Calculated properties

r2SCAN predicts that PbSnTe₂ (P1̄) (P-1 order) has a V/N of 33.6 Å³/atom. MS-PBEl gives Ti2Rh (I4/mmm) an average DOS within approximately ±0.2 eV of the Fermi level of 0.431 states/eV per atom and a mean carrier speed at the Fermi energy of 4.268 10⁵ m/s. r2SCAN gives post-perovskite Fe₂O₃ (Cmcm) (-2.4% biaxial strain in the (010) plane) an a-axis lattice constant of 2.765 angstrom, a lattice constant b of 9.537 angstrom, a lattice parameter c of 7.034 angstrom, a density of 5.718 g cm⁻³, a ⟨d_NN⟩ of 2.000 angstrom and a shortest bond length from O to its first coordination sphere of 1.990 angstrom. In experiments on unstrained Fe2O3 (hematite, R-3c), the density is 5.26 g/cm³ (specific gravity). r2SCAN gives HfSiO₄ (Cmmm) (+2.4% biaxial strain in the (010) plane) a V/N of 10.5 Å³/atom. In experiments on unstrained HfSiO4 (I41/amd), the volume is 10.73 Å³/atom (diffraction). PBEsol+SOC gives Nd₂MnIr₄As₃ (P4̄m2) a total magnetic moment per atom of 0.87 μB per atom. HSEsol gives BaAl2Ti2O8 (P-3) (remark: doubtful) a CBM effective mass of 0.65 mₑ. AM05 predicts that Nb₃MnFe₂ (P4/mmm) (remark: doubtful) has a total magnetic moment per atom of 0.28 μB per atom. r2SCAN gives Ca2LuRuO6 (C2/m) a CBM effective mass of 0.86 mₑ. PBEsol+DMFT gives PdCuAsSeS (Cmc21) a largest screened d-shell local moment in the paramagnetic phase of 0.050 Bohr magnetons, a maximum instantaneous local moment of a d shell of 0.907 Bohr magnetons and a ratio of the quasiparticle effective mass to the band mass of 1.018. HSE06+D3(BJ) predicts that Ge2S3Se (Pm) (on the lattice of Hf2S3Se) has a computed minimum direct band gap of 1.206 eV. PBEsol gives Mo3Al2C (P4132) a computed energy band gap of 0.00 eV. In experiments on Mo3Al2C (P4132), the band gap is 0 eV (a metal, no gap). PBEsol+DMFT predicts that Zn₂V₂Se₃S₃ (Pm) has a largest screened d-shell local moment in the paramagnetic phase of 1.390 Bohr magnetons, a maximum instantaneous local moment of a d shell of 2.112 Bohr magnetons and a ratio of the quasiparticle effective mass to the band mass of 2.413. r2SCAN predicts that CaPb₂Te₃ (Immm) has a V/N of 34.3 Å³/atom. HSE06 gives W2Ru5Ni (Amm2) (-2% biaxial strain in the (001) plane) a computed energy band gap of 0.00 eV. PBEsol gives Ga₃AlNSb₃ (R3m) a formation energy per atom of 0.06 eV atom⁻¹. HSE06+D3(BJ) predicts that HfNbSnS₆ (Cm) (remark: doubtful: it includes the strain energy of another functional's geometry) has a formation energy per atom of -1.14 eV atom⁻¹.